| crystal | symmetry | system | method | remark | result | lab value |
|---|---|---|---|---|---|---|
| K2Ag2ThS4 | C2/m | -1.6% uniaxial strain along [100] | DFT-PBEsol | - | theoretical E$_{g}$ (direct) 1.467 eV | - |
| KCuF$_{2}$ | I-42d | - | DFT-HSE06 | - | theoretical E$_{g}$ (direct) 2.010 eV | - |
| carbon dioxide | C2 | -3% biaxial strain in the (001) plane | DD-r2SCANH | - | theoretical E$_{g}$ (direct) 12.90 eV | - |
| Hf$_{3}$SSe$_{5}$ | P3m1 | - | GLLB-SC | - | theoretical E$_{g}$ (direct) 2.072 eV | - |
| orthorhombic zinc silicon nitride | - | +1.8% shear strain between [001] and [100] | DSH | doubtful: differences from other cells or methods may come from unequal k-meshes, smearings or other settings | theoretical E$_{g}$ (direct) 5.849 eV | - |
| Sn$_{2}$S$_{3}$Se | P-1 | +1.6% biaxial strain in the (100) plane, other dimensions held | r2SCAN+D3(BJ) | - | theoretical E$_{g}$ (direct) 1.165 eV | - |
| CsRbPb$_{2}$I$_{6}$ | Pmn2$_{1}$ | - | DFT-HSE06 | - | theoretical E$_{g}$ (direct) 3.200 eV | - |
| Cd$_{3}$ZnS$_{2}$Te$_{2}$ | P3m1 | - | DFT-PBEsol | doubtful: the gap is so narrow that the bands may be crossed or inverted | theoretical E$_{g}$ (direct) 0.060 eV | - |
| MgZnO2 | P4/mmm | at 5 GPa | DFT-r2SCAN | - | theoretical E$_{g}$ (direct) 3.920 eV | MgZnO2 (alloy, P63mc): band gap = 4.5 eV (film) |
| LiCa$_{2}$PSe | P4/mmm | -4.5% biaxial strain in the (001) plane | LAK | - | theoretical E$_{g}$ (direct) 2.015 eV | - |
| AlBNP | P3m1 | -3% uniaxial strain along [1-100] | DFT-r2SCAN | - | theoretical E$_{g}$ (direct) 1.522 eV | - |
| Cs$_{2}$AuBr | Fm-3m | - | HSEsol | - | theoretical E$_{g}$ (direct) 3.692 eV; directionally averaged hole effective mass (harmonic mean) 1.389 mₑ | - |
| NbFeSb | F-43m | - | DFT-r2SCAN | - | theoretical E$_{g}$ (direct) 1.406 eV | - |
| aluminum monotelluride | R-3m | +1.5% biaxial strain in the (0001) plane | GW (G₀W₀@PBEsol) | - | theoretical E$_{g}$ (direct) 2.028 eV | - |
| Sc$_{2}$YAlN$_{4}$ | P3m1 | - | DFT (LDA) | - | theoretical E$_{g}$ (direct) 1.868 eV | - |
| Cd$_{2}$Zn$_{3}$S$_{2}$Te$_{3}$ | R3m | +2.4% biaxial strain in the (0001) plane, other dimensions held | DFT-HSE06 | - | theoretical E$_{g}$ (direct) 1.024 eV; strain energy per atom 10.85 meV per atom; mean in-plane normal stress in the tension-positive convention 2.488 GPa | - |
| CsCaSbCl$_{6}$ | P312 | - | DFT (LDA) | - | theoretical E$_{g}$ (direct) 3.489 eV | - |
| AgHg$_{2}$GaS$_{4}$ | I-42m | +1% biaxial strain in the (001) plane | DFT (LDA) | doubtful: the gap is so narrow that the bands may be crossed or inverted | theoretical E$_{g}$ (direct) 0.031 eV | - |
| SnTiO$_{3}$ | P2$_{1}$/m | on the lattice of PbTiO3 | DFT-HSE06 | - | theoretical E$_{g}$ (direct) 3.185 eV | - |
| InGaS$_{2}$Se | Cmc2$_{1}$ | -2.25% uniaxial strain along [010] | HSE06+D3(BJ) | - | theoretical E$_{g}$ (direct) 2.497 eV; strain energy per atom 1.686 meV per atom; σ$_{uniaxial}$ (tensile > 0) -1.125 GPa | - |
| Cd2MgSeTe2 | C2 | - | DD-PBE0 | - | theoretical E$_{g}$ (direct) 1.145 eV | - |
| MgCdHgS3 | Cm | - | M06-2X | - | theoretical E$_{g}$ (direct) 4.376 eV | - |
| AgAlSnS4 | I-4 | +0.8% biaxial strain in the (001) plane | DFT-HSE06 | - | theoretical E$_{g}$ (direct) 2.905 eV | - |
| Ga$_{2}$Al$_{2}$P$_{3}$Sb | C2 | - | DFT-HSE06 | - | theoretical E$_{g}$ (direct) 1.770 eV; directionally averaged hole effective mass (harmonic mean) 0.259 mₑ | - |
| PbCdSSe | P3m1 | - | DFT-PBEsol | - | theoretical E$_{g}$ (direct) 1.339 eV | - |
| Ba2LaNbO6 | I4/m | -0.8% uniaxial strain along [100] | DFT-HSE06 | - | theoretical E$_{g}$ (direct) 4.718 eV; strain energy per atom 0.416 meV per atom; σ$_{uniaxial}$ (tensile > 0) -1.033 GPa | - |
| Li$_{2}$SnGeSe$_{3}$S | Cm | - | PBE0 | - | theoretical E$_{g}$ (direct) 3.046 eV | - |
| Cd$_{3}$PBrI$_{2}$ | Pm | -0.75% uniaxial strain along [010] | DSH | - | theoretical E$_{g}$ (direct) 2.816 eV | - |
| magnesium indium selenide | P-42m | - | RS-DDH+SOC | - | theoretical E$_{g}$ (direct) 2.135 eV | - |
| CdBe$_{3}$Te$_{4}$ | R3m | - | revM06 | - | theoretical E$_{g}$ (direct) 4.054 eV | - |
| In$_{2}$GeTe | I-42d | - | DFT-HSE06 | - | theoretical E$_{g}$ (direct) 0.416 eV | - |
| Ga2S2Se | Imm2 | - | rSCAN | - | theoretical E$_{g}$ (direct) 1.232 eV | - |